DFT-r2SCAN gives KRbSb2S4 (space group C2) (+1.6% biaxial strain parallel to (001)) a lowest Γ-point phonon frequency excluding acoustic modes (imaginary reported as negative) of 40.31 cm⁻¹.
r²SCAN+D3(BJ)-ATM gives Rh4TiMg3 (space group P4/mmm) a mean density of states in a window of roughly ±0.2 eV centred on EF of 0.362 states/eV per atom.
PET-OMat-S (machine-learned potential) predicts that CdPb4STe4 (space group R3m) has an elastic constant C44 of 10.78 GPa, a polycrystalline Poisson's ratio ν (Hill average) of 0.409, a speed of sound (longitudinal, polycrystalline) of 2.500 km/s, a transverse sound velocity vt of the polycrystalline aggregate of 0.980 km/s and a Debye temperature ΘD from the average sound velocity of 103.8 K.
PET-OMAD-S (machine-learned potential) gives ZnAg2Au (space group I4/mmm) an E_form of -0.11 eV/atom.
PET-OMAD-S (machine-learned potential) predicts that SnPb3STe3 (space group R3m) (+1% uniaxial strain parallel to [0001]) has a volume per atom of 30.9 Å³ per atom.
DFT-HSE06 gives Al6NiCo3Ti2 (space group I4mm) (pressure: 3 GPa) a volume per atom of 12.6 Å³ per atom.
PET-MAD-S 1.6 (machine-learned potential) predicts that Co9TiTa2 (space group P-3m1) (+3% (0001) biaxial strain, out-of-plane dimension fixed) has an E_strain of 34.34 meV atom⁻¹ and an avg. in-plane stress (+ = tension) of 14.88 GPa.
vdW-DF3-opt2 predicts that Ca2SrF6 (space group P-31m) has a me* of 0.57 m₀.
r²SCAN+rVV10 gives Sn2S2SeTe (space group P3m1) (remark: without LO-TO splitting) a maximum zone-center phonon frequency (no LO-TO splitting) of 321 cm⁻¹.
DFT-HSE06 predicts that MoW2TaSi8 (space group Pmmm) has an E_form of -0.43 eV/atom.
PET-OMat-S (machine-learned potential) predicts that ZrTa5 (space group P2/m) has a volume per atom of 19.0 Å³ per atom.
MACE-MPA-0 (machine-learned potential) gives Au5Nb (space group Cmmm) (-0.8% uniaxial strain parallel to [001]) (remark: doubtful: it relaxed to a cell whose proportions differ from the given one's by over 8%) a volume per atom of 18.1 Å³ per atom.
PET-OMat-S (machine-learned potential) predicts that LaYPd2 (space group Fm-3m) has a G_VRH of 18.74 GPa, a Young's modulus (Voigt–Reuss–Hill average) of 51.98 GPa, an elastic constant C11 of 112.8 GPa, an elastic constant C12 of 58.63 GPa, an elastic constant C44 of 14.60 GPa and a polycrystalline Poisson's ratio ν (Hill average) of 0.387.
vdW-DF predicts that Ca4Si2Se7S (space group Pm) (+0.8% biaxial strain parallel to (100)) has an E_strain of 0.628 meV atom⁻¹ and an avg. in-plane stress (+ = tension) of 0.454 GPa.
DFT-r2SCAN gives Lu4Ba3O9 (space group R3) (-0.75% uniaxial strain parallel to [1-100]) a unit-cell parameter a of 5.969 Å, a unit-cell parameter c of 24.91 Å, a density of 8.097 g cm⁻³, an average nearest-neighbor distance of 2.266 Å, a shortest Ba nearest-neighbour distance of 2.684 Å and a first-shell Ba bond distance (max.) of 2.761 Å. Measurements on unstrained Lu4Ba3O9 (R3) find a = 6.03, c = 24.753 Å.
DFT (LDA) gives Zr3S4Te2 (space group P3m1) a volume per atom of 23.4 Å³ per atom.